Computed values

rVV10 gives MnZnTe<sub>2</sub> (space group P-4m2) a volume of 28.1 Å³/atom.
Hartree-Fock predicts that chalcopyrite ZnGeAs<sub>2</sub> (space group I-42d) ((001) biaxial strain, ε = +2.4%) has a volume of 24.7 Å³/atom. In experiments on unstrained ZnGeAs2 (I-42d), the volume is 22.40 Å³/atom (diffraction).